DFT results

Formula & Symmetry & System & Functional & Remark & Result & experiment \\
\hline
KYO$_2$(11$\bar{2}$0) & P6$_3$/mmc & 3.4 Å film & r2SCAN+D3(BJ) & - & ionization energy 4.0 eV & - \\
Ca$_4$MgAg$_3$ & P4/mmm & neutral antisite magnesium on the calcium sublattice, 32-atom cell & r2SCAN+SOC & - & DOS near E$_F$ (about ±0.4 eV) 0.663 states/eV per atom & - \\
ferroelectric LiNbO$_3$ & R3c & substitutional selenium impurity at the oxygen site, 1 in 24 & r2SCAN+D3(BJ) & - & computed largest gap near E$_F$ 1.956 eV; computed E$_{gap}$ (HOMO-LUMO) 1.956 eV & undoped LiNbO3 (R3c): optical gap 3.85 eV (optical absorption) \\
Pd2AgSb & Fm-3m & (110) surface, 4.6 Å film & HSE06 & - & computed bandgap energy 0.0 eV & - \\
Al$_4$P$_2$AsSb & P3m1 & - & LDA & - & computed largest gap near E$_F$ 0.374 eV; computed E$_{gap}$ (HOMO-LUMO) 0.374 eV & - \\
NbPt$_3$ & Pmmn & - & PET-MAD-S 1.6 (machine-learned potential) & - & volume 16 Å³/atom & NbPt3 (P21/m): volume 15.35 Å³/atom (diffraction) \\
Sr2IrCu3Ga4 & P-4m2 & neutral Xe interstitial, 30-atom cell, from the pure elements & r2SCAN+SOC & doubtful: it includes the strain energy of another functional's geometry & energy of formation 5.7 eV & - \\
Zn2SSe & P1 & neutral Zn-on-Se antisite (site 2 of 3), 36-atom cell & PBEsol+D3 & doubtful: a missing or small moment may come from starting with too little spin, or none & net spin magnetization integrated over the cell 0.000 μ_B; largest local spin magnetic moment μ$_{spin}$ 0.000 μ_B & - \\
Ni$_9$HfTi$_8$ & P31m & - & OFR2 & - & DOS near E$_F$ (about ±0.4 eV) 1.146 states/eV per atom & - \\
SrSc$_2$In$_3$(101) & P4/mmm & 13.8 Å film & PBEsol & - & workfunction 3.4 eV & - \\
NiAgIn$_4$ & P4/mmm & - & LDA & - & DOS near E$_F$ (about ±0.4 eV) 0.419 states/eV per atom & - \\
Hf6FeNi & I4/mmm & (100) surface, 4.5 Å film & PBEsol & - & workfunction 3.8 eV & - \\
Zn$_3$S$_2$Se(110) & Cmc2$_1$ & 7.6 Å film & vdW-DF2 & - & computed bandgap energy 2.2 eV & - \\
Pt3Al & I4/mcm & Ta substituting for Pt (site 1 of 2), 1 in 24 & PET-OMAD-S (machine-learned potential) & - & substitution energy E$_{sub}$ -0.5 eV & - \\
TaCo(110) & Cmcm & 8.5 Å film & r2SCAN & - & DOS near E$_F$ (about ±0.2 eV) 0.988 states/eV per atom & - \\
ZrSn$_2$S$_5$Se & Cm & 2D sheet, 1 layer & rVV10 & - & cleavage energy E$_{cl}$ 0.3 J m⁻² & - \\
Hf3Ti2Se9Te & P3m1 & neutral Te-on-Ti antisite (next to 6 Se), 45-atom cell & LDA & - & DOS near E$_F$ (about ±0.4 eV) 0.255 states/eV per atom & - \\
SrNiGeN(100) & P4/nmm & 3.8 Å film & r2SCAN & - & workfunction 2.7 eV & - \\
Cs$_2$LiSb & Cmcm & substitutional phosphorus impurity at the antimony site, 1 in 8 & r2SCAN & - & unit cell dimension a 11.67 Å; unit cell dimension b 8.715 Å; length of lattice vector c 6.747 Å; ⟨d$_{NN}$⟩ (dopant site, 2-fold coordination) 2.422 Å; change in cell volume per atom -2.485 % & - \\
Ti$_5$Pd$_3$(110) & P4/mmm & 10.2 Å film & N12 & doubtful: it includes the strain energy of another functional's geometry & γ$_{surf}$ 2.0 J m⁻² & - \\
VPt$_4$S$_3$Se$_7$ & Cm & - & rVV10 & - & heat of formation -0.4 eV/atom & - \\
Cd$_2$SeTe(110) & I$\bar{4}$2d & 4.4 Å film & HSEsol & - & computed bandgap energy 2.7 eV & - \\
PbBi2Po4 & R-3m & sheet, 1 layer & r2SCAN+rVV10 & - & electron effective mass m* 0.06 m_e & - \\
Sn(0001) & P6$_3$/mmc & 3.8 Å film, hydrogen-capped & WC & - & computed smallest direct gap 0.604 eV & bulk Sn (α (gray tin), Fd-3m): band gap 0.0 eV (zero-gap) \\
Mg$_2$Au$_9$ & C2/m & - & PBEsol & without LO-TO splitting & highest phonon wavenumber at q = 0 (without LO–TO splitting) 244 cm⁻¹ & - \\
O3-NiO$_2$ & - & 2D sheet, 1 layer & TASK & - & ionization energy 8.6 eV & - \\
cinnabar-type CdTe & P3$_1$21 & - & r2SCAN0 & - & computed largest gap near E$_F$ 1.815 eV; computed E$_{gap}$ (HOMO-LUMO) 1.815 eV & CdTe (phase not stated): band gap 1.5 eV (rounded value) \\
Pb$_4$SnSSe$_4$ & I4/m & - & PBEsol & - & bulk modulus 55 GPa & - \\
Hf$_2$V$_3$Fe & P6$_3$/mmc & - & PET-OMat-S (machine-learned potential) & - & single-crystal elastic constant C44 33.53 GPa; Poisson's ratio (Voigt–Reuss–Hill average) 0.386; aggregate compressional wave velocity V$_P$ 4.473 km/s; shear sound speed (polycrystalline) 1.929 km/s; θ$_D$ from the mean sound velocity 259.3 K & - \\
avogadrite (KBF4) & Pnma & (100) surface, 8.6 Å film & vdW-DF3-opt2 & - & computed smallest direct gap 7.034 eV & - \\
Ge$_3$Si$_{11}$ & Cm & neutral vacancy on the silicon sublattice (site 2 of 11), 28-atom cell & PBEsol & - & computed E$_{gap}$ (HOMO-LUMO) 0.000 eV & - \\
Zr$_2$Nb$_2$Ru & R3m & - & PET-OMAD-S (machine-learned potential) & - & shear modulus (VRH average) 51.10 GPa; Hill-averaged Young's modulus 137.2 GPa; highest zone-center phonon frequency of the computed cell 204.3 cm⁻¹; mixing energy relative to Zr$_4$Ru and Nb$_4$Ru in the R$\bar{3}$m structure 43.19 meV per atom; Poisson's ratio (Voigt–Reuss–Hill average) 0.343; aggregate compressional wave velocity V$_P$ 4.953 km/s & - \\